Calculated properties

rhombohedral thallium bismuth oxide (TlBiO2) (R-3m, No. 166) by r2SCAN => average volume per atom 18.2 Å³ per atom
cubic Os-Ir-Al compound OsIr3Al4 (Im-3m, No. 229) by r2SCAN => average volume per atom 13.4 Å³ per atom
CaInF3 (R-3c) by r2SCAN => average volume per atom 17.3 Å³ per atom
pyrite-type PdSb2 by r2SCAN => average volume per atom 23.1 Å³ per atom; vs observed: volume 22.45 Å³/atom (diffraction)
hexagonal Yb-Ga compound YbGa3 (P6_3/mmc, No. 194) by r2SCAN => average volume per atom 18.9 Å³ per atom
Pt4Be3 (Im-3m) by r2SCAN => average volume per atom 12.3 Å³ per atom
triclinic PdSeBr2 (P-1, No. 2) by r2SCAN+rVV10 => average volume per atom 25.4 Å³ per atom
K2Ca(CO3)2 (R-3m) by HSE06 => average volume per atom 14.0 Å³ per atom; vs observed: volume 13.83 Å³/atom (diffraction)
MgCN2 (I-4m2) by r2SCAN => average volume per atom 13.9 Å³ per atom
trigonal ruthenium osmium beryllium oxide (RuOsBeO) (P3m1, No. 156) by r2SCAN => average volume per atom 10.4 Å³ per atom
La3Po4 (I41/amd) by r2SCAN => average volume per atom 39.8 Å³ per atom
CsAsO2 (Pbcm) by r2SCAN => average volume per atom 22.7 Å³ per atom
Ho2CdSb4 (P-4m2) by r2SCAN+rVV10 => average volume per atom 27.4 Å³ per atom
orthorhombic lithium cerium ruthenium silicide (Li3Ce3RuSi2) (Amm2, No. 38) by r2SCAN => average volume per atom 21.9 Å³ per atom
trigonal SnPo (P-3m1, No. 164) by r2SCAN+rVV10 => average volume per atom 38.6 Å³ per atom
hexagonal strontium arsenide (SrAs) (P6_3/mmc, No. 194) by r2SCAN+rVV10 => average volume per atom 30.5 Å³ per atom
Heusler SnTiFe2 (Fm-3m, No. 225) by r2SCAN => average volume per atom 14.4 Å³ per atom; vs observed: volume 13.96 Å³/atom (diffraction)
KCuP (P-6m2) by PBE => average volume per atom 23.2 Å³ per atom
cubic lithium silver cobalt fluoride (LiAg2CoF6) (Fm-3m, No. 225), NSP calculation by r2SCAN+U => average volume per atom 11.2 Å³ per atom
tetragonal lutetium zirconium antimonide (LuZrSb) (I4/mmm, No. 139) by r2SCAN+rVV10 => average volume per atom 24.1 Å³ per atom
monoclinic thallium hafnium sulfide (Tl2HfS3) (P2_1/m, No. 11) by r2SCAN+rVV10 => average volume per atom 25.1 Å³ per atom
orthorhombic Y-Ni-Ga compound YNiGa4 (Cmcm, No. 63) by r2SCAN => average volume per atom 16.8 Å³ per atom
orthorhombic Bi3NaO4I2 (Amm2, No. 38) by HSE06 => average volume per atom 21.5 Å³ per atom
orthorhombic Sr-Ni-Pt-Al compound SrNiPt2Al2 (Cmmm, No. 65) by PBE => average volume per atom 17.7 Å³ per atom